DFT results

Crystal & Symmetry & Case & Functional & Remark & Result & observed \\
\hline
Mg2Cd3S5 & R3m & - & PET-OMAD-S (machine-learned potential) & - & mean atomic volume 24 Å³ per atom & - \\
Re3Ga & Fm-3m & - & HISS & doubtful & Fermi-surface average of v_F 3.900 10⁵ m/s & - \\
tetragonal MgScZr2N & P4/mmm & using the MgScTi2N cell parameters & r2SCAN+SOC & - & density of states within about 0.2 eV of the Fermi energy 0.407 states/eV per atom & - \\
rhombohedral TeO3 & R-3c & (0001) plane strained biaxially by +2.4% & PET-OMat-S (machine-learned potential) & - & strain energy 5.656 meV atom⁻¹; mean in-plane stress (negative in compression) 3.054 GPa & - \\
tetragonal Zn8Al & I4/mmm & - & HSE03 & - & density of states within about 0.2 eV of the Fermi energy 0.268 states/eV per atom & - \\
CdAlAsSe & R3m & - & PBEsol0 & - & calculated bandgap 2.5 eV & - \\
TaNiSi4 & R-3m & - & PET-OMat-S (machine-learned potential) & - & lowest zone-center optical phonon frequency (negative if imaginary) 117.0 1/cm & - \\
cubic CsCdCl3 & Pm-3m & - & MN12-SX & - & calculated lowest direct bandgap 4.053 eV & CsCdCl3 (P63/mmc): optical gap 4.75 eV (optical absorption) \\
rhombohedral perovskite KNbO3 & - & - & mBEEF & - & mean atomic volume 13 Å³ per atom & KNbO3 (P4mm): volume 12.98 Å³/atom (diffraction) \\
tetragonal Cd5S2Se3 & I-4m2 & - & HSE06 & - & calculated bandgap 1.7 eV & - \\
MnNi4Ga3 & R-3m & - & r2SCAN & - & mean atomic volume 12 Å³ per atom & - \\
tetragonal Ta2Pd & P4/nmm & [001], [100] shear strain component = +2.25% & PBEsol & - & lowest zone-center optical phonon frequency (negative if imaginary) 82.27 1/cm & - \\